| formula | space group | functional | calculated E$_{gap}$ [eV] | measured |
|---|---|---|---|---|
| Sc$_2$VPO$_8$ | I$\bar{4}$m2 | AM05 | 2.84 | ScV0.5P0.5O4 (alloy, I41/amd): band gap 3.46 eV (295 K, diffuse reflectance) |